{"compound": "AgGaS2", "space_group": "Pmn21", "system": "(100) surface, 7.8 Å film", "experiment": "bulk AgGaS2 (chalcopyrite, I-42d): band gap = 2.55 eV", "method": "HSE", "calculated band gap [eV]": 2.58}
{"compound": "M-terbium tantalate", "experiment": "band gap = 4.0 eV (optical transmittance)", "method": "HSE", "calculated band gap [eV]": 4.56}
{"compound": "ZnAlAsS(11-20)", "space_group": "R3m", "system": "film 9.8 angstroms in thickness", "method": "HSE", "calculated band gap [eV]": 2.34}
{"compound": "intermetallic Ir8Cu(100)", "space_group": "I4/mmm", "system": "film 8.1 angstroms in thickness", "method": "HSE", "calculated band gap [eV]": 0.00}
{"compound": "cobalt gallium germanide CoGaGe", "space_group": "P4/nmm", "method": "HSE", "calculated band gap [eV]": 0.00}
{"compound": "intermetallic Ni4PdAg3", "space_group": "Fmmm", "method": "PBEsol+DMFT", "calculated band gap [eV]": 0.00}
{"compound": "intermetallic TaPt2Ni", "space_group": "F222", "method": "r²SCAN", "calculated band gap [eV]": 0.00}
{"compound": "LaTa2Ge2C", "space_group": "P4/mmm", "method": "GGA-PBEsol", "calculated band gap [eV]": 0.00}
{"compound": "intermetallic Mg5Sc4(101)", "space_group": "I4/mmm", "system": "film 8.4 angstroms in thickness", "method": "HSE", "calculated band gap [eV]": 0.00}
{"compound": "V2CuGa", "space_group": "P21/m", "method": "vdW-DF2", "calculated band gap [eV]": 0.00}
{"compound": "tin platinum sulfide Sn3PtS8", "space_group": "P2/m", "system": "two-dimensional crystal, thickness 1 layer", "method": "HSE06+D3", "calculated band gap [eV]": 2.59}
{"compound": "La6Co2Ni", "space_group": "P-31m", "system": "(11-20) surface, 10.3 Å film", "method": "AM05", "calculated band gap [eV]": 0.00}